PBEsol predicts that Ga3Al5As8 [P3m1, no. 156] (+2.4% (11-20) biaxial strain) has a calculated smallest valence-to-conduction band gap at the same k-point of 0.562 eV.
PBE0@PBE predicts that GeSi2N4 [P21/m] (+1.6% uniaxial strain along [001]) has a calculated smallest valence-to-conduction band gap at the same k-point of 5.723 eV.
PBEsol gives BaCaAu2Si2 [Pmm2, no. 25] ([001] axis strained uniaxially by -1.5%) a cell length a of 4.258 angstrom, a cell parameter along the b axis of 4.645 angstrom, a c lattice constant of 7.327 angstrom, a D_calc of 7.190 g/cm3, an avg. NN distance r_NN of 2.721 angstrom and a shortest bond length from Ca to its first coordination sphere of 3.298 angstrom.
AM05 gives HfZr2NbO8 [R-3m, no. 166] (at 2.5 GPa) (remark: doubtful) a DOS near E_F (about ±0.4 eV) of 0.314 states/eV per atom.
optB86b-vdW gives TaMoC2 [P4/mmm, no. 123] a Debye characteristic temperature from elastic data of 624.1 K.
r2SCAN gives Co4HfTiGe4 [Cmmm, no. 65] a calculated energy band gap of 0.00 eV.
PBEsol predicts that ScHF2 [P4/mmm, no. 123] has a heat of formation of -2.75 eV per atom.
PBEsol predicts that Mn2GaP3 [P-6m2, no. 187] (at 9 GPa) has a cell length a of 3.560 angstrom, a c lattice constant of 7.018 angstrom, a D_calc of 5.876 g/cm3, an avg. NN distance r_NN of 2.237 angstrom and a mean Ga-site bond distance (CN = 8) of 2.520 angstrom.
PET-MAD-S 1.6 (machine-learned potential) predicts that Al3GaO6 [R-3, no. 148] (R-3 site ordering, fraction of unlike pairs = 29%) has a V/N of 8.8 A^3/atom.
PBE predicts that α-cadmium sulfate ([001] axis strained uniaxially by -1.5%) has a cell length a of 6.628 angstrom, a cell parameter along the b axis of 4.859 angstrom, a c lattice constant of 4.813 angstrom, a D_calc of 4.466 g/cm3, an avg. NN distance r_NN of 1.622 angstrom and a shortest bond length from O to its first coordination sphere of 1.481 angstrom. Measurements on CdSO4 (Pmn21) find a = 6.558, b = 4.698, c = 4.719 Å (diffraction, on the paper's own axes). Measurements on unstrained CdSO4 (orthorhombic, Pmn21) find a density of 4.69 g/cm³ (298 K).
r2SCAN gives ScGaAl2N4 [Pm] (+3% biaxial strain in the (010) plane) a static relative permittivity of 10.5.
PBEsol predicts that wurtzite-derived zinc silicon nitride (at 20 GPa) has a V/N of 9.5 A^3/atom.
PBEsol gives CoAg [P-6m2, no. 187] ([11-20] axis strained uniaxially by -2.4%) a DOS near E_F (about ±0.2 eV) of 1.141 states/eV per atom, a Fermi velocity averaged over the Fermi surface of 2.942 10⁵ m/s, a spin polarization near E_F of -73.75 % and a largest single-site spin moment (m_max) of 1.755 μB.
PBE gives zinc oxide (ZnO) a wavenumber of the lowest-lying optical phonon at the Brillouin zone centre (negative if imaginary) of 91.68 cm^-1.
PBE predicts that InGa5N2As4 [Pm, no. 6] has a heat of formation of -0.11 eV per atom.
PET-OMat-S+D3(BJ) (machine-learned potential) gives monoclinic aluminum niobate ([100] axis strained uniaxially by +0.5%) a ΔE vs. the undeformed cell of 0.210 meV atom⁻¹ and a σ (uniaxial, tension positive) of 1.116 GPa.
PBE predicts that FePt2Cu [Pmmm, no. 47] has a DOS near E_F (about ±0.4 eV) of 0.677 states/eV per atom and a largest single-site spin moment (m_max) of 3.169 μB.
PBEsol gives a sheet of Sn3GeSSe7 (ε_biax = -1% in plane) (remark: doubtful) an ionisation energy of 5.80 eV.
GW (G₀W₀@PBE) predicts that Pb2HfTiO6 [Fm-3m, no. 225] (+1.5% (001) biaxial strain) has a calculated smallest valence-to-conduction band gap at the same k-point of 2.634 eV.
PBE predicts that marcasite-type ruthenium diarsenide (+1% (001) biaxial strain) (remark: doubtful) has a harmonic average of the effective mass of holes over crystal directions of 0.295 m₀.
r2SCAN gives Cu3Al [Pmmn, no. 59] (-3% biaxial strain in (001), no Poisson relaxation) a DOS near E_F (about ±0.2 eV) of 0.279 states/eV per atom and an average in-plane normal stress (+ tensile, − compressive) of -12.15 GPa.
MS2 predicts that InFeCrO4 [R3m, no. 160] (remark: doubtful: it includes the strain energy of another functional's geometry) has a heat of formation of -1.64 eV per atom.
PBEsol predicts that HfSiC2 [P6_3mc, no. 186] (-1.5% (0001) biaxial strain) has a V/N of 12.8 A^3/atom.
PBE predicts that HZO (HfZrO4) [P-4m2, no. 115] (uniaxial strain ∥ [001]: -1.5%, transverse dimensions constant) (remark: doubtful) has a wavenumber of the lowest-lying optical phonon at the Brillouin zone centre (negative if imaginary) of 86.80 cm^-1.